DFT results

Compound & Space group & System & expt. & Theory & Remark & Result \\
\hline
Ruddlesden-Popper Ba$_2$SnO$_4$ & I4/mmm, No. 139 & external pressure of 4.5 GPa & - & PET-MAD-S 1.6 (machine-learned potential) & - & mean κ$_{lat}$ (T = 300 K) 8.050 W/m-K; κ$_L$ (⊥ c, 300 K) 8.840 W/m-K; lattice contribution to the c-axis thermal conductivity at 300 K 6.469 W/m-K; direction-averaged lattice contribution to the thermal conductivity at 300 K with every element isotopically pure 8.116 W/m-K \\
zinc blende CdTe & - & under biaxial strain of +2.25% in the (111) plane & unstrained CdTe (F-43m): thermal conductivity 7.5 W/(m K) (300 K), thermal conductivity 0.06 W/(cm K) (300 K); unstrained CdTe (cubic, F-43m): thermal conductivity 6.3 W/(m K) (300 K) & PET-OMat-S+D3(BJ) (machine-learned potential) & - & mean κ$_{lat}$ (T = 300 K) 5.116 W/m-K; κ$_L$ (⊥ c, 300 K) 5.288 W/m-K; lattice contribution to the c-axis thermal conductivity at 300 K 4.772 W/m-K; direction-averaged lattice contribution to the thermal conductivity at 300 K with every element isotopically pure 5.212 W/m-K \\
ScGaN$_2$ & P3m1, No. 156 & external pressure of 10 GPa & - & PET-OMat-S (machine-learned potential) & - & mean κ$_{lat}$ (T = 300 K) 41.28 W/m-K; κ$_L$ (⊥ c, 300 K) 45.63 W/m-K; lattice contribution to the c-axis thermal conductivity at 300 K 32.58 W/m-K; direction-averaged lattice contribution to the thermal conductivity at 300 K with every element isotopically pure 42.45 W/m-K \\
antifluorite Na2Se & Fm-3m & - & - & PBEsol & - & mean κ$_{lat}$ (T = 300 K) 4.209 W/m-K; direction-averaged lattice contribution to the thermal conductivity at 300 K with every element isotopically pure 4.254 W/m-K \\
Ga2AlN3 & I-4m2 & - & - & PET-OMAD-S (machine-learned potential) & - & mean κ$_{lat}$ (T = 300 K) 103.6 W/m-K; κ$_L$ (⊥ c, 300 K) 115.0 W/m-K; direction-averaged lattice contribution to the thermal conductivity at 300 K with every element isotopically pure 112.5 W/m-K \\
α-B & R$\bar{3}$m, No. 166 & external pressure of 10 GPa & B (phase not stated) at ambient pressure: thermal conductivity 27 W/(m K) (300 K); B (β, R-3m) at ambient pressure: thermal conductivity 27.6 W/(m K) (300 K); B (β-B, R-3m) at ambient pressure: thermal conductivity 27 W/(m K) & PET-MAD-S 1.6 (machine-learned potential) & - & mean κ$_{lat}$ (T = 300 K) 121.4 W/m-K; κ$_L$ (⊥ c, 300 K) 117.3 W/m-K; lattice contribution to the c-axis thermal conductivity at 300 K 129.4 W/m-K; direction-averaged lattice contribution to the thermal conductivity at 300 K with every element isotopically pure 140.1 W/m-K \\
half-Heusler LiZnAs & - & external pressure of 8 GPa & - & PET-MAD-S 1.6+D3(BJ) (machine-learned potential) & - & mean κ$_{lat}$ (T = 300 K) 16.00 W/m-K; direction-averaged lattice contribution to the thermal conductivity at 300 K with every element isotopically pure 16.47 W/m-K \\
rock salt LiF & - & external pressure of 1.5 GPa & LiF (Fm-3m) at ambient pressure: thermal conductivity 11.3 W/(m K) (300 K) & PBEsol & doubtful & mean κ$_{lat}$ (T = 300 K) 15.67 W/m-K; direction-averaged lattice contribution to the thermal conductivity at 300 K with every element isotopically pure 15.79 W/m-K \\